PBEsol predicts that RbNbF3 [Pm-3m] (at 12 GPa) has a DOS within ~0.2 eV of E_F of 0.968 states/eV per atom.

r2SCAN gives Ge1 Pt3 Si1 [Cmcm, No. 63] (-3% (001) biaxial strain) a maximum first-shell bond length around germanium of 2.623 Å and an out-of-plane strain normal to (001) of 3.921 %.

PET-OMat-S (machine-learned potential) gives A15 Ti3Pt a mean atomic volume of 16.0 Å^3/atom. In experiments on it, the volume is 15.91 Å³/atom (diffraction).

PBE predicts that Al10 Mo1 W1 [P312, No. 149] (+1% [1-100] uniaxial strain) has a DOS within ~0.4 eV of E_F of 0.196 states/eV per atom, a strain energy of 0.925 meV/atom and an applied uniaxial stress (σ > 0 for tension) of 1.993 GPa.

PET-MAD-S 1.6 (machine-learned potential) gives As1 Nb3 P2 [Cm, No. 8] (ordered, space group Cm, 50% unlike pairs) a formation enthalpy of -1.00 eV per atom.

LAK gives Si1 Ti1 [Cmmm, No. 65] ((001)-plane biaxial strain: +3%, cell clamped out of plane) a DOS within ~0.2 eV of E_F of 0.557 states/eV per atom, a strain energy of 23.11 meV/atom and a mean biaxial stress (tension positive) of 8.020 GPa.

PBEsol predicts that O6 Sn1 Sr1 Ti2 [Fm-3m, No. 225] has a m_e* of 0.58 m_0.

SevenNet-l3i5 (machine-learned potential) predicts that Al1 O6 Pb2 Ta1 [Amm2, No. 38] has a G_VRH of 95.13 GPa, a Young's modulus (Voigt–Reuss–Hill average) of 240.8 GPa, a ν (Hill average) of 0.265, a polycrystalline longitudinal sound velocity of 5.607 km/s, an aggregate shear-wave velocity V_S of 3.169 km/s and an elastic-constant Debye temperature T_D of 451.0 K.